Task: estimate the DFT-PBEsol result for NbTiZr2N4 (P3m1) (remark: without LO-TO splitting).
Answer: highest phonon wavenumber at q = 0 (without LO–TO splitting) 670 1/cm

Task: estimate the DFT-r2SCAN result for ScZrAl4 (F-43m).
Answer: mass per unit volume 3.809 g/cm3, mean nearest-neighbour distance 2.812 Å, length of lattice vector a 7.523 Å and average nearest-neighbor distance at the 6-coordinate Al site 2.660 Å

Task: estimate the MACE-MPA-0 (machine-learned potential) result for NiIrSrB2 (I-4m2) (remark: without LO-TO splitting).
Answer: highest phonon wavenumber at q = 0 (without LO–TO splitting) 529 1/cm

Task: estimate the r2SCAN+SOC result for SnRhBaGe2 (I4mm).
Answer: V/N 23.0 Å³/atom

Task: estimate the revTPSS result for RhAlH6 (R-3m).
Answer: formation energy 0.36 eV per atom

Task: estimate the optB88-vdW result for Ge2Sn4Se5Te (P3m1) ((11-20) biaxial strain, ε = -1.5%).
Answer: strain energy per atom 3.136 meV/atom and direction-averaged in-plane stress σip (positive for tension) -1.211 GPa

Q: What does HSE06+D3(BJ) give for TiTeHBr (R3m)?
A: The theoretical minimum vertical band gap is 2.122 eV and the mh* (harmonic average over directions) is 0.738 m_0.

Q: What does DFT-HSE06 give for PdTi2B2 (Cmmm)?
A: The V/N is 11.2 Å³/atom.

Q: What does DFT-r2SCAN give for Mg2CaSb2 (P-3m1) (+1% uniaxial deformation along [11-20]) (remark: without LO-TO splitting)?
A: The highest phonon wavenumber at q = 0 (without LO–TO splitting) is 251 1/cm.

Q: What does DFT-HSE06 give for In2K3Br5 (I4/mmm) ([110]–[001] shear strain: +2.25%)?
A: The theoretical minimum vertical band gap is 2.517 eV, the strain energy per atom is 0.249 meV/atom and the tangential stress is 0.095 GPa.

In experiments on Sn (I41/amd), the resistivity is 9.9 μΩ cm (tetragonal, single crystal, in the basal plane, 293 K), the resistivity is 13.08 μΩ cm (white tin, single crystal, along c, 273 K) and the electron–phonon coupling constant is 0.72 (inversion of superconducting tunnelling spectra).
Task: estimate the DFT-PBEsol result for β-Sn (I41/amd).
Answer: e-ph resistivity at 300 K (I ∥ ab) 8.561 uOhm cm, phonon-induced electrical resistivity in the c direction at 300 K 13.73 uOhm cm, e-ph coupling constant 0.768 and mean free path of electrons at 300 K 9.135 nm

Task: estimate the r2SCAN+rVV10 result for ε-molybdenum(VI) oxide (+4.5% (001) biaxial strain, out-of-plane dimension fixed).
Answer: strain energy per atom 33.90 meV/atom and direction-averaged in-plane stress σip (positive for tension) 8.198 GPa